Calculated properties

When monoclinic W4BC [P2/c] (biaxially strained by -1.5% in the (100) plane) is calculated with DFT-r2SCAN, the density of states within about 0.4 eV of the Fermi level is 0.418 states/eV per atom, the energy relative to the unstrained cell is 9.607 meV/atom and the mean in-plane stress, positive in tension is -7.849 GPa.
When monoclinic Sc2Zr3Co2 [C2/m] (under 6 GPa) is calculated with DFT (LDA), the density of states within about 0.2 eV of the Fermi level is 1.122 states/eV per atom.
We ran optB88-vdW on orthorhombic NbW [Amm2] and found that its density of states within about 0.2 eV of the Fermi level is 0.613 states/eV per atom.
We ran DD-r²SCANH on orthorhombic CBrN [Pmmn] (biaxially strained by -1.6% in the (010) plane) and found that its calculated smallest direct gap is 8.611 eV.
When tetragonal ordered CaHf0.5Ti0.5O3 [I4/m] (+2.4% strain along [100], no Poisson relaxation) is calculated with GW (G0W0@r²SCAN), the calculated band gap is 4.8 eV.
When cubic NiAlPb [F-43m] is calculated with DFT-r2SCAN, the volume is 18 Å³/atom.
We ran HSE06+D3(BJ) on monoclinic HgN6 [P2_1/c] (biaxially strained by +1.5% in the (100) plane) and found that its calculated band gap is 3.6 eV.
When Pt8CuAg [P4/m] is calculated with DFT-PBEsol, the volume is 15 Å³/atom.
When tetragonal Fe2CoNi [P4/mmm] (biaxially strained by -3% in the (110) plane) is calculated with EAM (force field) (remark: doubtful: it relaxed to a cell whose proportions differ from the given one's by over 8%), the volume is 11 Å³/atom.
We ran DFT-HSE06 on orthorhombic ordered Mg0.4Zn0.6S [Imm2] and found that its longest distance from S to its first shell of neighbours is 2.445 Å.
Experimentally, Sb2S3 (stibnite, Pnma) at ambient pressure has a density of 4.6276 g/cm³ (X-ray). We ran DFT-HSE06 on rhombohedral Sb2S3 [R-3c] (under 1.5 GPa) and found that its lattice constant a is 7.475 Å, its lattice constant c is 16.41 Å, its density is 4.263 g/cm³, its mean distance to the nearest neighbour is 2.541 Å, its shortest distance from Sb to its first shell of neighbours is 2.541 Å and its longest distance from Sb to its first shell of neighbours is 3.013 Å.
We ran DFT (LDA) on tetragonal WFe3 [P4/mmm] and found that its density of states within about 0.2 eV of the Fermi level is 0.759 states/eV per atom, its mean Fermi velocity is 3.139 10⁵ m/s, its spin polarisation near the Fermi level is 15.75 % and its largest spin moment on one atom is 2.522 μB.
We ran HSE06+D3 on Ga4SeS3 [Pm] and found that its calculated band gap is 2.4 eV.
When Mg4IrPdIn2 [P-6m2] is calculated with DFT-r2SCAN, the density of states within about 0.2 eV of the Fermi level is 0.486 states/eV per atom, the shear modulus (Hill average) is 29.29 GPa, the Young's modulus (Hill average) is 78.72 GPa, the elastic constant C11 is 150.6 GPa, the elastic constant C12 is 96.55 GPa and the elastic constant C13 is 41.07 GPa.
We ran PET-MAD-S 1.6 (machine-learned potential) on monoclinic WMo2Ge2Si4 [C2/m] and found that its formation energy is -0.3 eV/atom.
We ran HISS on triclinic TaVZr2Se8 [P-1] and found that its magnetic moment is 0.2 μB/atom.
We ran DFT-r2SCAN on tetragonal MgZrHg [P4/nmm] and found that its calculated band gap is 0.0 eV.
When trigonal In2Al4As3P3 [P3m1] (biaxially strained by -1.5% in the (0001) plane) is calculated with PET-OMAD-S (machine-learned potential), the volume is 23 Å³/atom.
When InAl3P4 [Amm2] (on the lattice of GaAl3P4) is calculated with DFT-r2SCAN, the calculated band gap is 1.6 eV.
We ran GLLB-SC on triclinic ordered ZnSi0.75Ge0.25O3 [P-1] (under 10 GPa) and found that its calculated band gap is 6.0 eV.
We ran SOGGA11 on Ta4RhNi [I422] and found that its density of states within about 0.2 eV of the Fermi level is 0.875 states/eV per atom.
When Sc3Sb2Se [Immm] is calculated with optB88-vdW, the density of states within about 0.2 eV of the Fermi level is 0.409 states/eV per atom, the shear modulus (Hill average) is 43.10 GPa, the Young's modulus (Hill average) is 107.7 GPa, the Poisson's ratio (Hill average) is 0.249, the longitudinal speed of sound in a polycrystal is 4.942 km/s and the transverse speed of sound in a polycrystal is 2.858 km/s.
In the lab, unstrained Ba2LaRuO6 (P-1) shows a volume of 15.59 Å³/atom (diffraction). We ran DFT-HSE06 on rhombohedral Ba2LaRuO6 [R-3] (-0.8% uniaxial deformation along [1-100]) and found that its volume is 16 Å³/atom.
Experimentally, SnO2 (phase not stated) has a band gap of 3.5 eV (before swift heavy ion irradiation). When rhombohedral SnO2 [R-3m] is calculated with BEEF-vdW, the calculated band gap is 1.9 eV.
We ran DFT-r2SCAN on orthorhombic ordered BaMgSi0.5Ge0.5 [Pmc2_1] and found that its reflectance at 589 nm is 47.66 %, its refractive index at 589 nm is 4.024, its extinction coefficient at 589 nm is 2.348, its refractive index at 193 nm is 0.714 and its extinction coefficient at 193 nm is 1.743.
When cubic LiNbOsSn [F-43m] is calculated with PET-OMAD-S (machine-learned potential), the lowest optical phonon at the zone centre (negative if imaginary) is 160.2 cm⁻¹.
When monoclinic AuBi [P2_1/m] is calculated with DFT-PBEsol, the mean distance from the Bi site to its 6 nearest neighbours is 3.024 Å.
When hexagonal BaRu3Ni2 [P6/mmm] is calculated with DFT-r2SCAN, the bulk modulus is 156 GPa.
When trigonal PtNi3Cu2 [P-3m1] is calculated with DFT-PBEsol, the calculated band gap is 0.0 eV.
We ran DFT-r2SCAN on orthorhombic Mo3CoPt2Ni2 [Pmmm] (remark: doubtful: it includes the strain energy of another functional's geometry) and found that its formation energy is -0.1 eV/atom.
When cubic MgScCuZn [P-43m] is calculated with SCAN+rVV10 (remark: doubtful: it includes the strain energy of another functional's geometry), the formation energy is -0.3 eV/atom.
When rhombohedral RuCo2Ni2Si10 [R3m] (-3.6% biaxial (0001) strain at constant perpendicular cell length) is calculated with DFT-HSE06, the calculated band gap is 0.0 eV.